[r2SCAN+D3(BJ)] monoclinic ordered MoS0.5SeTe0.5 (Cm, no. 8), uniaxial strain ∥ [001]: +2.4%: average electron effective mass = 0.60 m_0
[DFT (LDA)] InSc2AlN4 (P-4m2): average electron effective mass = 0.34 m_0
[PW91] cubic SrTiO3: average electron effective mass = 0.57 m_0; vs expt.: electron mass = 1.8 mₑ (roughly, a density-of-states mass, at light doping, below 9 K, from the electronic specific heat, on Nb-doped single crystals)
[GLLB-SC] ordered W0.5Mo0.5Se2, two-dimensional structure, ε_biax = +3% in plane: average electron effective mass = 0.35 m_0
[DFT (LDA)] trigonal Mg3Zn3S5Se (P3m1, no. 156): average electron effective mass = 0.19 m_0
[DFT (LDA)] orthorhombic PbCdTe2 (Pmn21, no. 31) (remark: doubtful): average electron effective mass = 0.59 m_0
[r2SCAN+rVV10] LuAlO3 (P63/mmc): average electron effective mass = 0.38 m_0
[DFT-r2SCAN] cubic Al2Si2O7 (Fd-3m, no. 227), at 6 GPa: average electron effective mass = 0.39 m_0